Simulation summary

In the lab, unstrained HfO2 (P21/c) shows a highest zone-centre phonon of 773 cm⁻¹ (Raman scattering).
Task: estimate the PBE result for t-HfO$_2$ (-1% uniaxial strain parallel to [001]) (remark: without LO-TO splitting).
Answer: top zone-centre optical mode 657 cm⁻¹

Measurements on unstrained AlP (F-43m) find a zone-centre TO phonon of 54.6 meV (300 K).
Task: estimate the r²SCAN result for cubic AlP (under biaxial strain of +2.25% in the (001) plane) (remark: without LO-TO splitting).
Answer: top zone-centre optical mode 428 cm⁻¹